DFT results

Hf3Zr3C2N4 in P3m1, Ge-for-C substitution (next to 6 Zr), 1 of 6 replaced by rMS-RPBEl (remark: doubtful: it includes the strain energy of another functional's geometry) => substitutional energy 3.6 eV
Cd2Hg3ZnS6 in P3m1, neutral S vacancy (site 5 of 6), 48-atom cell, from the pure elements by r2SCAN meta-GGA => ΔE_f 2.1 eV
NiS6F2 in C2/m by TASK (remark: not the ground state) => hole effective mass (harmonic mean over directions) 2.180 m_e, largest local magnetic moment (spin contribution) 1.671 μ_B
Sr2PtNSb in P4/mmm, neutral N vacancy, 30-atom host supercell by HSE06 hybrid DFT => near-Fermi-level density of states (DOS, window half-width ≈ 0.4 eV) 0.269 states/eV per atom
Hf2Ti2S5Se3 in Pm, neutral S vacancy (site 4 of 5), 24-atom host supercell by TASK => computed largest gap near E_F 0.642 eV, computed HOMO-LUMO energy gap ΔE_HL 0.000 eV
Co2Ni3 in C2/m by MEAM (force field) => Debye temperature from elastic constants 475.5 K
UO2F2 (uranyl fluoride) in R-3m, two-dimensional crystal, 3L by HSE06+D3(BJ) => computed E_g (direct) 5.020 eV, hole effective mass (harmonic mean over directions) 5.216 m_e
ScPd2AgGa2 in P-3m1, neutral Pd vacancy, 36-site supercell, all Δμ = 0 relative to the elemental phases by SevenNet-0 (machine-learned potential) => ΔE_f 1.4 eV
chalcopyrite zinc silicon arsenide, Be-for-Si substitution, 1 of 8 replaced by GGA-PBEsol => computed largest gap near E_F 1.052 eV, computed HOMO-LUMO energy gap ΔE_HL 0.000 eV; vs experiment: undoped ZnSiAs2 (I-42d): band gap = 1.7 eV
Ti4TaRu3Cu2 in R3m, (11-20) surface, 4.3 Å film by r2SCAN meta-GGA => γ_surf 2.1 J/m2
TlInTe in Cmc21 by HSE06 hybrid DFT => computed VBM–CBM gap 0.0 eV
TiB2 (titanium diboride) in P-3m1, Mn-for-Ti substitution, 1 of 18 replaced by HISS => near-Fermi-level density of states (DOS, window half-width ≈ 0.4 eV) 0.088 states/eV per atom, spin polarisation near the Fermi level 14.08 %, total spin magnetic moment of the cell 4.018 μ_B, largest local magnetic moment (spin contribution) 3.822 μ_B
beta-SeO2 in Pmc21 by HISS => computed largest gap near E_F 5.960 eV, computed HOMO-LUMO energy gap ΔE_HL 5.960 eV
Cu2CrS4 in P-42m, two-dimensional crystal, 1 ML by rVV10 => conduction band minimum below the vacuum level 5.2 eV
Fe6NiPtB8 in C2 by GGA-PBEsol => ΔE_f -0.3 eV atom⁻¹
Zr2MnRh, (110)-cut slab, roughly 11 angstroms thick by HSE06 hybrid DFT => near-Fermi-level density of states (DOS, window half-width ≈ 0.2 eV) 0.504 states/eV per atom, spin polarisation near the Fermi level -16.33 %, largest local magnetic moment (spin contribution) 3.795 μ_B
MgZn5STe5 in Pm by GGA-PBEsol => hole effective mass (harmonic mean over directions) 0.220 m_e
TaPd in P4/nmm, Cd-for-Pd substitution, 1 of 16 replaced by r2SCAN meta-GGA => unit cell dimension a 3.296 angstrom, c-axis length 6.084 angstrom, mean distance between the dopant and its 14 nearest neighbours 2.976 angstrom, ΔV/V (per-atom volumes) 0.842 %
Nb3WMo4 in P4/mmm, neutral Mo vacancy (14-fold site), 32-atom host supercell by r2SCAN+SOC => near-Fermi-level density of states (DOS, window half-width ≈ 0.4 eV) 0.673 states/eV per atom
BeCdHgTe3(010) slab in Cm, 6.5-Å-thick slab by HISS+SOC => ionization energy 5.7 eV
MgCdTi2N4 in Pc by GGA-PBEsol => volume per atom 13 Å^3/atom
SrRu2GeAs in I4mm, neutral Sr vacancy, 25-site supercell, all Δμ = 0 relative to the elemental phases by r2SCAN+SOC (remark: doubtful: it includes the strain energy of another functional's geometry) => ΔE_f 3.8 eV
Ga2Al4N5As in Cm by r2SCAN+D3(BJ) => near-Fermi-level density of states (DOS, window half-width ≈ 0.4 eV) 0.030 states/eV per atom
CuPt-ordered In2PAs(11-20) slab, 6.3-Å-thick slab by HSE06@PBE => computed VBM–CBM gap 1.1 eV